Simulation summary

Calculations on aluminum arsenide (AlAs) (spin polarisation off) with r²SCAN+rVV10 yield a volume of 23 Å³/atom. Measurements on AlAs (F-43m) find a volume of 22.67 Å³/atom (diffraction).
With HSE06, we obtain for NaBa₇Nb₄V₄O₂₄ (Cm, #8) a volume of 13 Å³/atom.
Calculations on Na₄HgO₃ (C2/c, #15) with HSE06 yield a volume of 16 Å³/atom.
With r2SCAN, we obtain for TaRu₂ (P3̄m1, #164) a volume of 15 Å³/atom.
With r²SCAN+rVV10, we obtain for AgS₂ (Pa3̄, #205) a volume of 19 Å³/atom.
Calculations on CaMnGeO4 (Pnma) with HSE06 yield a volume of 14 Å³/atom.
Calculations on FeVSbO₆ (P4₂nm, #102) with r²SCAN+U+rVV10 yield a volume of 11 Å³/atom.
With r²SCAN+rVV10, we obtain for monoclinic Cu₂SiS₃ (Cc, #9) a volume of 17 Å³/atom.